DFT results

MgPt2Si2 (Cmcm, no. 63) by r2SCAN meta-GGA -> ρ 9.521 g cm⁻³, ⟨d_NN⟩ 2.509 Å, unit-cell edge length a 6.861 Å, lattice constant b 5.454 Å, unit-cell edge length c 8.775 Å, mean distance d_avg of the 4 nearest atoms from the Pt site 2.444 Å
C20H14N2S6 (P2_1/c, no. 14), P = 4.5 GPa by r2SCAN+D3(BJ) -> atomic volume 10 A^3/atom [measured: C20H14N2S6 (P21/c) at ambient pressure: volume = 12.11 Å³/atom (271 K, diffraction)]
Co3Ni2RuSi4 (Fmm2, no. 42) by SevenNet-0 (machine-learned potential) -> atomic volume 12 A^3/atom
Hg4Mg2SSe5 (P1, no. 1) by vdW-DF -> hole effective mass (harmonic mean over directions) 0.119 m_e